Simulation summary

When BiCr₈Mo₇F₄₈ (bismuth chromium molybdenum fluoride) (space group R3̄) is calculated with r²SCAN+U (remark: the magnetic order is undecided), the net magnetic moment is 0.0 μB/atom.
We ran DD-r²SCANH with spin-orbit coupling on chalcopyrite CuBS₂ and found that its calculated band gap is 2.8 eV. When CuBS2 (I-42d) is measured, the optical gap is 3.61 eV (at an unstated temperature, by diffuse reflectance, on a powder).
We ran r²SCAN+rVV10 on y-Y₂Si₂O₇ and found that its shear modulus is 63 GPa and its Young's modulus is 161 GPa. When Y2Si2O7 (C2/m) is measured, the shear modulus is 65 GPa. When Y2Si2O7 (beta (type C), C2/m) is measured, the Young's modulus is 188 GPa (ceramic, 300 K, nanoindentation).
When a (112̄0) slab of CdGaSbS (space group R3m) is calculated with r²SCAN+rVV10, the ionization energy is 5.1 eV.
When the (110) surface of CuAlTe2 (space group I-42d) is calculated with r²SCAN+rVV10, the surface energy is 0.5 J/m2.
We ran r²SCAN+rVV10 on C₂H₄O₂N₂ (space group P2₁/c) and found that its density is 1.68 g/cm³, its energy above competing phases is 459 meV/atom and its cohesive energy is 4.23 eV/atom.
When the (010) surface of Ba3SrN2F2 (space group Cm) (atoms: as cut) is calculated with DD-RSH-CAM, as a correction to r²SCAN, the ionisation energy by DD-RSH-CAM is 3.97 eV and the electron affinity by DD-RSH-CAM is 1.01 eV.
When ordered CdTe₀.₇₅Se₀.₂₅ (space group Pmm2) is calculated with HSE06 hybrid DFT, the calculated least direct gap is 1.35 eV and the calculated band gap with spin-orbit coupling is 1.11 eV.
When BaPd₃Ag₂ intermetallic (space group Cmmm) is calculated with r2SCAN meta-GGA, the bulk modulus is 91 GPa.
We ran DD-RSH-CAM with spin-orbit coupling on ScNbNi₂Sn₂ intermetallic (space group R3m) and found that its calculated band gap is 0.3 eV.
We ran r2SCAN meta-GGA on a (001) slab of K₂Pd₃S₄ (potassium palladium sulfide) (space group Fddd) and found that its ionization energy is 4.0 eV.
We ran r2SCAN meta-GGA on Nd₆Pd₁₃Zn₄ intermetallic (space group Im3̄m) and found that its volume is 19 Å³/atom.
When a (001) slab of Zn₂SnO₄ (zinc tin oxide) (space group P4₁22) is calculated with r²SCAN+rVV10, the semilocal ionisation energy is 6.50 eV and the semilocal electron affinity is 4.52 eV. In the lab, Zn2SnO4 (Fd-3m) shows an ionisation energy of 7.94 eV and an electron affinity of 4.1 eV.
When NaBaCa intermetallic (space group P4/nmm) is calculated with r²SCAN+rVV10, the volume is 48 Å³/atom.
We ran r²SCAN+U on Ca3Co16GaO32 (space group P1) and found that its volume is 11 Å³/atom.
When a Sb substitutional on Ti in ilmenite MgTiO₃ is calculated with r²SCAN, against HSE06's band edges, the defect's donor level, below the conduction-band bottom is 1.00 eV and the defect's deepest level, from the nearer band edge is 1.00 eV.
We ran r2SCAN meta-GGA on Gd3Si2O8Br (space group Pnma) and found that its formation energy is -3.4 eV/atom.
We ran DD-RSH-CAM with spin-orbit coupling on NbBO4 (space group I41/amd) and found that its calculated band gap is 5.0 eV.
When Ga at an interstitial site in ordered Sb₂Se₂.₂₅S₀.₇₅ (space group P1̄) is calculated with a hydrogen-like model (on r²SCAN+rVV10's band mass) (remark: a hydrogen-like estimate), the defect's donor level by DD-RSH-CAM, below the conduction-band bottom is 0.00 eV.
We ran r²SCAN+D4 on BiAsS₃ (space group Pnma) and found that its volume is 24 Å³/atom.
When Hg6Cd (space group P4/mmm) is calculated with r2SCAN meta-GGA, the net magnetic moment is 0.0 μB/atom.
When monazite-type LaVO₄ is calculated with DD-RSH-CAM with spin-orbit coupling, the calculated band gap is 6.7 eV. In the lab, it shows an optical gap of 3.4 eV (roughly, from a Tauc plot that assumes an indirect gap, at room temperature, by diffuse reflectance, on a polycrystal).
When K₂Pb₂Ge₂O₇ (space group P3̄) is calculated with G0W0 with spin-orbit coupling, the calculated band gap is 4.9 eV.
We ran r2SCAN meta-GGA on NiTaO4 (space group P2/c) and found that its shear modulus is 83 GPa and its Young's modulus is 219 GPa.